NiCdO$_{3}$ [R$\bar{3}$, No. 148] was studied in r2SCAN+U, where its theoretical density equals 6.70 g cm⁻³ and its E$_{compound}$ − E$_{competing}$ phases equals 79 meV atom⁻¹.

Within hybrid DFT (HSE06), AlN [Pmn2$_{1}$, No. 31] is found to have a calculated lowest direct bandgap of 5.35 eV. Measurements on AlN (F-43m) find a smallest direct gap of 5.93 eV (film, spectroscopic ellipsometry).

IrInSr$_{2}$O$_{6}$ [C2/m, No. 12] was studied in DFT (r2SCAN), where its E$_{form}$ equals -2.1 eV per atom.

Within hybrid DFT (HSE06), Al$_{3}$BC [P6$_{3}$/mmc, No. 194] is found to have a calculated energy gap of 0.0 eV.

Within Boltzmann equation in PET-MAD, on a structure that the potential relaxed and DFT didn't, Pb$_{2}$Tl$_{2}$O$_{3}$ [P2$_{1}$/c, No. 14] (temperature: 300) is found to have a MLIP-BTE average phonon linewidth normalized by frequency at room temperature of 10.00 %.

Within r2SCAN+rVV10, SnCs$_{2}$Te$_{3}$ [Pbca, No. 61] is found to have a theoretical density of 4.49 g cm⁻³, an E$_{compound}$ − E$_{competing}$ phases of 21 meV atom⁻¹ and a cohesive energy of 2.95 eV per atom.

Cu3SiSe3 [R-3] was studied in r2SCANh, where its electronic contribution to the dielectric constant equals 7.01, its frequency of the lowest Γ-point optical mode equals 35 cm^-1 and its wavenumber of the highest vibrational mode at the Brillouin zone center with TO–LO splitting equals 482 cm^-1.

Within DFT (r2SCAN), Ga$_{9}$AuPt$_{8}$Ta$_{8}$Hf [P31m, No. 157] is found to have a calculated energy gap of 1.3 eV.

CsWReSiN6 [I41/a] was studied in hybrid DFT (HSE06), where its calculated energy gap equals 2.0 eV.

Ba2ZnTeO6 [R-3m] was studied in r2SCAN+rVV10 with independent particles and HSE06's gap, at 589 nm, where its birefringence Δn at 589 nm for a photon energy below the direct gap equals 0.004 and its index of refraction at λ = 589 nm (if hν is below the direct bandgap) equals 1.98.

Within G0W0 with spin-orbit coupling, Zn5Se3Cl4 [C2/m] is found to have a calculated energy gap of 3.9 eV.

Al$_{4}$PtPd$_{3}$ [I4/mmm, No. 139] was studied in DFT (r2SCAN), where its energy width of the hyperbolic regime equals 0.00 eV, its C* (CIE L*C*h) equals 35, its L* value equals 72, its a* equals 31, its CIE b* equals 15 and its minimum plasma frequency over polarization directions equals 7.64 eV.

Al$_{3}$ScN$_{3}$ [P3m1, No. 156] was studied in DFT (r2SCAN), where its E$_{form}$ equals -1.4 eV per atom.

NbLiO$_{3}$ [Pna2$_{1}$, No. 33] was studied in DD-r2SCANH with spin-orbit coupling, where its calculated energy gap equals 5.3 eV. When NbLiO3 (ferroelectric, R3c) is measured, the optical gap is 3.78 eV (direct, optical absorption).

The (110) facet of AlPt$_{6}$Mg [Fm$\bar{3}$m, No. 225] was studied in DFT (r2SCAN), where its work function equals 4.8 eV.

Within BSE on r2SCAN, B$_{2}$O$_{3}$-II is found to have an O K-edge XLD of 2.22 Mb and a Bethe-Salpeter exciton binding energy E$_{b}$ of the first O 1s absorption peak of 0.7 eV.

Ge$_{2}$Si$_{3}$As [R$\bar{3}$m, No. 166] was studied in r2SCAN+D4, where its mean atomic volume equals 22 Å³ per atom.

BeZn$_{3}$Si$_{4}$N$_{8}$ [P2$_{1}$, No. 4] was studied in hybrid DFT (HSE06), where its theoretical density equals 4.55 g cm⁻³ and its E$_{compound}$ − E$_{competing}$ phases equals 25 meV atom⁻¹.

Tc$_{8}$Sc$_{3}$Y [P3m1, No. 156] was studied in DFT (r2SCAN), where its E$_{form}$ equals -0.3 eV per atom.

Within DFT (r2SCAN), the (001) surface of CuZn2Au3Si2Te8 [P-4] is found to have a surface formation energy of 0.3 J/m2.

normal spinel Al$_{2}$MgO$_{4}$ (temperature: 300) was studied in DFT (r2SCAN), where its c-axis lattice thermal conductivity at room temperature from the Boltzmann transport equation with r2SCAN equals 35.79 W/m-K and its lattice thermal conductivity enhancement on isotopic purification at room temperature (r2SCAN) equals 1.2 %. Experiment gives it a thermal conductivity of 15.1 W/(m K) (spinel, ceramic).

NaAl4W3Re4O27 [Pc] was studied in DFT (r2SCAN), where its shear modulus equals 90 GPa and its elastic modulus (E) equals 223 GPa.

Pt$_{3}$Ni$_{3}$Co$_{2}$Fe [Imm2, No. 44] was studied in DFT (r2SCAN), where its bulk modulus B$_{0}$ equals 223 GPa.

AlBe$_{4}$AsSe$_{4}$ [I$\bar{4}$, No. 82] was studied in DFT (r2SCAN), where its net magnetization equals 0.0 μ_B/atom.